Simulation summary

Crystal & Symmetry & System & Method & Remark & net magnetization [μB/atom] & experimental value \\
\hline
Ti3Zn5 & Pmmm, #47 & - & PBEsol & - & 0.05 & - \\
Pt4Ni5 & C2/m & spins alternating (010) planes & PBEsol & - & 0.00 & - \\
CoGaGe & P4/nmm, #129 & (001)-plane biaxial strain: +2.4%, cell clamped out of plane & rMS-RPBEl & - & 0.21 & - \\
CrPd6In & P4/mmm, #123 & uniaxial [100] strain of +1.5% & r2SCAN & - & 0.00 & - \\
FeGaIn & Pmmm & spins alternating (010) planes & OFR2 & - & 0.00 & - \\
Cu8FeCo & Cmmm, #65 & - & r2SCAN & - & 0.47 & - \\
La3TiAl2O9 & P-3m1, #164 & under biaxial strain of -1.5% in the (11-20) plane & PBEsol & - & 0.06 & - \\
Mo3Co3Ag2 & Pmm2, #25 & - & HSE06 & - & 0.72 & - \\
Y2CoNi4Si3 & P-4m2 & -2% uniaxial strain along [100] & PBEsol & - & 0.19 & - \\
MnCr2PbSe6 & R3, #146 & - & r2SCAN & - & 0.90 & - \\
Fe2AlB2 MAB phase & - & - & r2SCAN & - & 0.59 & saturation moment per atom 0.48 μB (2 K, saturation magnetisation) \\
CaMnO2 & P4/mmm, #123 & parallel spin alignment & PBEsol & - & 0.81 & - \\
Rh2NiCu5 & C2/m, #12 & - & v2-sregTM & - & 0.11 & - \\
Cu2ZnVS4 & I-42m, #121 & keeping the Cu2ZnSnS4 lattice & PBEsol & doubtful: it relaxed to a cell whose proportions differ from the given one's by over 8% & 0.12 & - \\
Hf3Cr2In3 & Immm, #71 & - & HSE03 & not the ground state & 0.80 & - \\
Ti5MoCu4 & P4/mmm, #123 & - & PBEsol & - & 0.23 & - \\
Ta4Cr3C7 & R3 & spins parallel & rMS-RPBEl & - & 0.46 & - \\
KCoBr3 & P63/mmc & spins ferromagnetic & HSE06 & - & 0.60 & - \\
FeCo3Ni4 & Immm, #71 & - & PBEsol+SOC & - & 1.25 & - \\
Y3Mn4Ge4 & Immm, #71 & - & r2SCAN & - & 1.40 & - \\
Ca2OsBiO6 & R-3, #148 & (0001)-plane biaxial strain: -3%, cell clamped out of plane & LMBJ & - & 0.30 & - \\
C10H8Cl2CuI2N2 & P-1 & +1.5% uniaxial strain along [100], other dimensions held & rVV10 & - & 0.04 & - \\
tetragonal potassium manganese trifluoride & I4/mcm, #140 & uniaxial [001] strain of -3% & PBEsol & not the ground state & 1.00 & - \\
ordered EuZnGe0.5Sn0.5 & P-6m2, #187 & - & LDA+U & - & 2.34 & - \\